Computed values

According to PBEsol, Co<sub>3</sub>Au<sub>3</sub>In<sub>2</sub> (No. 6) has a lattice parameter a of 4.858 angstrom, a unit-cell edge length b of 4.492 angstrom, a c-axis length of 5.608 angstrom, a mass density of 13.54 g cm⁻³, a mean nearest-neighbor separation of 2.663 angstrom and a β angle of the conventional unit cell of 91.75 deg. At the r2SCAN level, PdS<sub>2</sub> (No. 58) (+2.4% (100) biaxial strain) shows a lattice parameter a of 4.690 angstrom, a unit-cell edge length b of 5.900 angstrom, a c-axis length of 3.931 angstrom, a mass density of 5.208 g cm⁻³, a mean nearest-neighbor separation of 2.178 angstrom and a shortest S–neighbor distance in the first coordination shell of 2.023 angstrom. As measured, unstrained PdS2 (orthorhombic, Pbca) has a density of 4.71 g/cm³. At the r2SCAN level, IrCo<sub>4</sub>Ag (No. 156) shows a lattice parameter a of 2.628 angstrom, a c-axis length of 12.67 angstrom, a mass density of 11.74 g cm⁻³ and a mean nearest-neighbor separation of 2.478 angstrom. At the r2SCAN level, B1 InSb shows a lattice parameter a of 6.085 angstrom, a mass density of 6.976 g cm⁻³ and a mean nearest-neighbor separation of 3.042 angstrom. When InSb (cubic, F-43m) is measured, the density is 5.78 g/cm³. According to r2SCAN+D3(BJ), C<sub>5</sub>H<sub>12</sub>Cl<sub>2</sub>N<sub>4</sub>OZn (No. 2) (at 1.5 gigapascals) has a lattice parameter a of 7.069 angstrom, a unit-cell edge length b of 7.830 angstrom, a c-axis length of 8.724 angstrom, a mass density of 1.985 g cm⁻³, a mean nearest-neighbor separation of 1.244 angstrom and a shortest Zn–neighbor distance in the first coordination shell of 1.952 angstrom. Experimentally, C5H12Cl2N4OZn (P-1) has a = 7.878, b = 7.895, c = 9.16 Å (single crystal, 100 K, single-crystal X-ray diffraction, on the paper's own axes). According to HSE06, MgBe<sub>2</sub>Zn<sub>2</sub>S<sub>5</sub> (No. 160) (ordered R3m structure with 40% unlike-atom pairs) has a lattice parameter a of 3.699 angstrom, a c-axis length of 45.94 angstrom, a mass density of 3.052 g cm⁻³ and a mean nearest-neighbor separation of 2.219 angstrom. At the r2SCAN level, Pb<sub>3</sub>SnS<sub>4</sub> (No. 65) (at 3 gigapascals) shows a lattice parameter a of 8.265 angstrom, a unit-cell edge length b of 11.68 angstrom, a c-axis length of 4.129 angstrom, a mass density of 7.238 g cm⁻³, a mean nearest-neighbor separation of 2.902 angstrom and a shortest S–neighbor distance in the first coordination shell of 2.882 angstrom. According to r2SCAN, Ru<sub>2</sub>B<sub>3</sub> (No. 194) (-1% (11-20) biaxial strain) has a lattice parameter a of 2.894 angstrom, a c-axis length of 12.65 angstrom, a mass density of 8.420 g cm⁻³, a mean nearest-neighbor separation of 2.039 angstrom, a shortest Ru–neighbor distance in the first coordination shell of 2.163 angstrom and a distance from Ru to its farthest first-shell neighbor of 2.182 angstrom. Measurements on unstrained Ru2B3 (hexagonal, P63/mmc) find a = 2.905, c = 12.81 Å and a density of 8.32 g/cm³ (theoretical density from lattice). At the r2SCAN level, PdPt3Si4 (P-1) (-4.5% uniaxial strain along [100]) shows a lattice parameter a of 6.345 angstrom, a unit-cell edge length b of 6.715 angstrom, a c-axis length of 7.032 angstrom, a mass density of 11.30 g cm⁻³, a mean nearest-neighbor separation of 2.406 angstrom and a shortest Pt–neighbor distance in the first coordination shell of 2.394 angstrom. At the r2SCAN level, La<sub>4</sub>FeCuCo<sub>2</sub>Ge<sub>8</sub> (No. 8) shows a lattice parameter a of 8.667 angstrom, a unit-cell edge length b of 8.487 angstrom, a c-axis length of 8.745 angstrom, a mass density of 7.322 g cm⁻³, a mean nearest-neighbor separation of 2.557 angstrom and a β angle of the conventional unit cell of 104.3 deg. According to r2SCAN, VPd<sub>4</sub>Au<sub>3</sub> (No. 69) (-1% (001) biaxial strain) has a lattice parameter a of 5.630 angstrom, a unit-cell edge length b of 5.636 angstrom, a c-axis length of 15.83 angstrom, a mass density of 14.11 g cm⁻³, a mean nearest-neighbor separation of 2.761 angstrom and a shortest V–neighbor distance in the first coordination shell of 2.743 angstrom. According to r2SCAN+rVV10, SnMoS<sub>2</sub>Se<sub>2</sub> (No. 6) (at 4 gigapascals) has a lattice parameter a of 5.461 angstrom, a unit-cell edge length b of 3.476 angstrom, a c-axis length of 6.570 angstrom, a mass density of 5.820 g cm⁻³ and a mean nearest-neighbor separation of 2.468 angstrom. At the HSE06 level, LiSc<sub>2</sub>BiO<sub>6</sub> (No. 146) (ordered R3 structure with 75% unlike-atom pairs) shows a lattice parameter a of 5.355 angstrom, a c-axis length of 14.37 angstrom, a mass density of 5.608 g cm⁻³ and a mean nearest-neighbor separation of 2.060 angstrom. According to PBEsol, MnO (No. 166) (-3.6% (0001) biaxial strain) has a lattice parameter a of 3.033 angstrom, a c-axis length of 7.601 angstrom, a mass density of 5.834 g cm⁻³, a mean nearest-neighbor separation of 2.162 angstrom, a shortest O–neighbor distance in the first coordination shell of 2.162 angstrom and a distance from O to its farthest first-shell neighbor of 2.162 angstrom. Measurements on unstrained MnO (NaCl type, rhombohedrally distorted, R-3m) find a = 4.45 Å. Measurements on unstrained MnO (manganosite, Fm-3m) find a density of 5.365 g/cm³ (from cell volume). At the r2SCAN+rVV10 level, Ta<sub>2</sub>VSnSe<sub>8</sub> (No. 156) ([11-20] axis strained uniaxially by -2%) shows a lattice parameter a of 3.575 angstrom, a c-axis length of 25.19 angstrom, a mass density of 7.023 g cm⁻³, a mean nearest-neighbor separation of 2.590 angstrom, a shortest Sn–neighbor distance in the first coordination shell of 2.637 angstrom and a distance from Sn to its farthest first-shell neighbor of 2.654 angstrom. According to HSE06+D3, C<sub>4</sub>H<sub>4</sub>O<sub>2</sub> (No. 4) (remark: doubtful: two programs disagree under rVV10) has a lattice parameter a of 3.855 angstrom. Experiment gives it a = 7.887, b = 7.121, c = 3.937 Å (single crystal, single-crystal X-ray diffraction, on the paper's own axes).